{"compound": "Hf3Ge2", "space_group": "P63/mmc", "method": "PET-OMAD-S (machine-learned potential)", "remark": "without LO-TO splitting", "highest-frequency Γ mode without LO–TO splitting [1/cm]": 244}
{"compound": "Bi2Sb2Se3Te3", "space_group": "#8", "method": "PET-OMat-S+D3(BJ) (machine-learned potential)", "remark": "without LO-TO splitting", "highest-frequency Γ mode without LO–TO splitting [1/cm]": 197}
{"compound": "WMoS4", "space_group": "Pm", "system": "+1.5% biaxial strain in the (001) plane", "method": "PBE+D3(BJ)", "remark": "without LO-TO splitting", "highest-frequency Γ mode without LO–TO splitting [1/cm]": 444}
{"compound": "orthorhombic LaScO3", "space_group": "Pnma", "method": "r2SCAN meta-GGA", "remark": "without LO-TO splitting", "highest-frequency Γ mode without LO–TO splitting [1/cm]": 669}
{"compound": "Sn2Si3C5", "space_group": "#160", "method": "PET-OMAD-S (machine-learned potential)", "remark": "without LO-TO splitting", "highest-frequency Γ mode without LO–TO splitting [1/cm]": 859}
{"compound": "PtS2", "space_group": "#164", "system": "+3% uniaxial strain along [1-100]", "method": "GFN1-xTB (tight binding)", "remark": "without LO-TO splitting", "highest-frequency Γ mode without LO–TO splitting [1/cm]": 451, "observed": "PtS2 (P-3m1): highest zone-centre phonon = 343 cm⁻¹ (film, Raman)"}
{"compound": "NbP", "space_group": "#109", "system": "+0.8% biaxial strain in the (001) plane", "method": "DFT (PBE)", "remark": "without LO-TO splitting", "highest-frequency Γ mode without LO–TO splitting [1/cm]": 381, "observed": "unstrained NbP (I41md): highest zone-centre phonon = 391 cm⁻¹ (single crystal, Raman at room temperature)"}
{"compound": "Al5AsSb4", "space_group": "#123", "method": "PET-OMAD-S (machine-learned potential)", "remark": "without LO-TO splitting", "highest-frequency Γ mode without LO–TO splitting [1/cm]": 222}
{"compound": "Sn2Ge2SSe7", "space_group": "#8", "method": "PET-MAD-S 1.6+D3(BJ) (machine-learned potential)", "remark": "without LO-TO splitting", "highest-frequency Γ mode without LO–TO splitting [1/cm]": 319}
{"compound": "NaCl-type TiB", "method": "DFT (PBE)", "remark": "without LO-TO splitting", "highest-frequency Γ mode without LO–TO splitting [1/cm]": 519}
{"compound": "In2GaSb3", "space_group": "#44", "method": "PBE+D3(BJ)", "remark": "without LO-TO splitting", "highest-frequency Γ mode without LO–TO splitting [1/cm]": 228}
{"compound": "Cd2SSe", "space_group": "P4/mmm", "method": "DFT-LDA", "remark": "without LO-TO splitting", "highest-frequency Γ mode without LO–TO splitting [1/cm]": 209}
{"compound": "ScAlO3", "space_group": "R32", "method": "MACE-MPA-0 (machine-learned potential)", "remark": "without LO-TO splitting", "highest-frequency Γ mode without LO–TO splitting [1/cm]": 730}
{"compound": "Hg2Ag4Cl5Br", "space_group": "#156", "method": "PET-OMAD-S (machine-learned potential)", "remark": "without LO-TO splitting", "highest-frequency Γ mode without LO–TO splitting [1/cm]": 205}
{"compound": "GaAlAs2", "space_group": "P3m1", "method": "PET-MAD-S 1.6 (machine-learned potential)", "remark": "without LO-TO splitting", "highest-frequency Γ mode without LO–TO splitting [1/cm]": 361}
{"compound": "WMoS6", "space_group": "#38", "method": "rVV10", "remark": "without LO-TO splitting", "highest-frequency Γ mode without LO–TO splitting [1/cm]": 517}
{"compound": "wurtzite CdSe", "space_group": "P63mc", "system": "-1% uniaxial strain along [0001]", "method": "bond-order (force field)", "remark": "without LO-TO splitting", "highest-frequency Γ mode without LO–TO splitting [1/cm]": 229}
{"compound": "CdSnSe2", "space_group": "R-3m", "method": "PET-OMat-S (machine-learned potential)", "remark": "without LO-TO splitting", "highest-frequency Γ mode without LO–TO splitting [1/cm]": 133}
{"compound": "L12 Au3Ni", "space_group": "#221", "system": "at 4 GPa", "method": "DFT (PBE)", "remark": "without LO-TO splitting", "highest-frequency Γ mode without LO–TO splitting [1/cm]": 172}
{"compound": "BaAgBi", "space_group": "#194", "system": "at 1 GPa", "method": "r2SCAN meta-GGA", "remark": "without LO-TO splitting", "highest-frequency Γ mode without LO–TO splitting [1/cm]": 127}
{"compound": "MgPbO3", "space_group": "#161", "method": "r²SCAN+rVV10", "remark": "without LO-TO splitting", "highest-frequency Γ mode without LO–TO splitting [1/cm]": 592}
{"compound": "PrPdInO4", "space_group": "I4mm", "method": "MACE-MPA-0 (machine-learned potential)", "remark": "without LO-TO splitting", "highest-frequency Γ mode without LO–TO splitting [1/cm]": 598}
{"compound": "Sn2C3Si3", "space_group": "Pm", "method": "PET-OMat-S (machine-learned potential)", "remark": "without LO-TO splitting", "highest-frequency Γ mode without LO–TO splitting [1/cm]": 1071}
{"compound": "Ga4NP3", "space_group": "P-4m2", "system": "+6.75% shear strain between [100] and [001]", "method": "PET-OMAD-S (machine-learned potential)", "remark": "without LO-TO splitting", "highest-frequency Γ mode without LO–TO splitting [1/cm]": 475}